Computed values

PET-MAD-S 1.6 (machine-learned potential) run on Rb2K2AgAuSb2 (Pm, #6) finished: mean atomic volume = 35.9 Å³/atom
MS2 run on ordered Mg0.5Hg0.5Te (Fdd2, #43) finished: mean atomic volume = 34.0 Å³/atom
GGA-PBEsol run on ST12 Ge, (001) in-plane biaxial strain of -0.5% finished: mean atomic volume = 20.3 Å³/atom; vs experiment: unstrained Ge (P43212): volume = 20.45 Å³/atom (diffraction)
PET-OMat-S (machine-learned potential) run on PtAuF6 (R-3, #148), at 4 GPa finished: mean atomic volume = 13.4 Å³/atom